orthorhombic TaWCN (space group Pmm2, no. 25) by r²SCAN -> calculated band gap Eg 0.00 eV
triclinic TiGe3N4O2 (space group P1, no. 1) by r²SCAN+D3(BJ) (remark: doubtful: it includes the strain energy of another functional's geometry) -> E_f -0.99 eV/atom
tetragonal Na2MoOF5 (space group I4mm, no. 107) by WC -> E_f -2.50 eV/atom
orthorhombic Be2PN3 (space group Cmc2_1, no. 36), uniaxially strained by +0.75% along [001] by PBEsol (remark: without LO-TO splitting) -> ω_max(Γ) 1009 cm^-1
GeS2 (space group I41/amd) by HSE06 -> volume per atom 21.2 Å3/atom; vs observed: GeS2 (I-42d): volume 22.88 Å³/atom (diffraction)
tetragonal Ba10CaLa (space group I4/mmm, no. 139) by MACE-MPA-0 (machine-learned potential) -> min. optical phonon freq. at Γ (imag. as negative) 27.77 cm^-1
CaZn3Se4 (space group P-43m) by rVV10 (remark: doubtful: it includes the strain energy of another functional's geometry) -> E_f -0.89 eV/atom
hexagonal KAgTe (space group P-6m2, no. 187) by PBEsol -> calculated band gap Eg 0.28 eV